Calculated properties

orthorhombic CHfSnTa (Pmm2) | optB88-vdW | density of states within about 0.2 eV of the Fermi energy 0.662 states/eV per atom | average Fermi velocity 3.164 10⁵ m/s
cubic trinickel aluminide (Fm-3m), at p = 3 GPa | PBEsol (remark: without LO-TO splitting) | top zone-centre optical mode 343 1/cm
V2S5 (I4/mmm) | WC | density of states within about 0.2 eV of the Fermi energy 0.649 states/eV per atom
tetragonal IrRu4 (I4/mmm) | PBE | density of states within about 0.2 eV of the Fermi energy 1.039 states/eV per atom | ħω_p (directional average) 8.869 eV | Drude ħω_p (ab-plane component) 9.198 eV | c-axis Drude plasma frequency 8.172 eV | ρ0λ averaged over transport directions 4.418 10⁻¹⁶ Ω m² | basal-plane ρλ 4.045 10⁻¹⁶ Ω m²
rhombohedral GaO6Sc3 (R3) | optB88-vdW | volume per atom 11 Å3/atom
hexagonal NiTe2Zr6 (P-62m), +3.6% equibiaxial strain in (0001) | SevenNet-0 (machine-learned potential) | energy relative to the unstrained structure 22.95 meV atom⁻¹ | mean in-plane stress (negative in compression) 4.548 GPa
orthorhombic BaMn2O5Sr (Pmc21), ferromagnetic configuration | PBEsol | net spin moment 0.9 μ_B/atom
orthorhombic Nd2O4Pt (Fmmm) | PBEsol | net spin moment 0.0 μ_B/atom
gray selenium | PBE+D3(BJ) (remark: doubtful: it relaxed to a cell whose proportions differ from the given one's by over 8%) | volume per atom 24 Å3/atom [observed: volume 27.26 Å³/atom (diffraction)]
L12 Ni3Pt, in the unit cell of PtCu3 | EAM (force field) (remark: without LO-TO splitting) | top zone-centre optical mode 270 1/cm
hcp magnesium (P63/mmc), +2.25% strain along the [11-20] axis, no transverse cell relaxation | LDA | density of states within about 0.2 eV of the Fermi energy 0.418 states/eV per atom | applied uniaxial stress (σ > 0 for tension) 1.106 GPa
Ba3Al3SiGe2 (R32), +3% biaxial strain in the (0001) plane | PBE | density of states within about 0.2 eV of the Fermi energy 0.574 states/eV per atom | mean in-plane stress (negative in compression) 2.923 GPa